With r2SCAN+rVV10, we obtain for Ag1 Bi1 O4 Ru1 (Pnma) a cell volume per atom of 13.0 Å^3/atom.
Calculations on TiPdSb (F-43m) (double counting: fixed, kelvin: 600) with PBEsol+DMFT at 600 K with a fixed double counting, paramagnetic yield a theoretical paramagnetic-phase band gap from dynamical mean-field theory of 0.0 eV, a DMFT mass enhancement 1/Z of 1.50, a DMFT electronic specific heat coefficient per formula unit of 17.8 mJ/(mol K²), a largest dynamically screened local magnetic moment along a single axis in the paramagnetic phase (DMFT) of 0.70 μ_B and a largest unscreened (instantaneous) local moment along one axis within DMFT of 1.73 μ_B.
Calculations on Cu1 Fe1 O5 Y2 (P31m) with r2SCAN+U yield a cell volume per atom of 13.8 Å^3/atom.
With r²SCAN, we obtain for Cr1 O6 Sr1 Ti1 (P1̄) an E_form of -2.77 eV atom⁻¹.
Calculations on As2 Mn3 (P3̄m1) with r²SCAN yield a net spin moment of 0.00 μB/atom. When As2 Mn3 (C2/m) is measured, the net moment is 0.198 μB/atom (in a field of 10 kOe, at a low temperature, by magnetometry, on a powder).
Calculations on Ir2 Mn1 O5 (C2/m) with r2SCAN+U yield an E_form of -1.25 eV atom⁻¹.
Calculations on Bi1 Ca2 N3 Sr1 (C2/m) with HSE yield a net spin moment of 0.00 μB/atom.
Calculations on Nb5 O17 Sr5 (Pnnm) with r²SCAN yield an E_form of -3.19 eV atom⁻¹.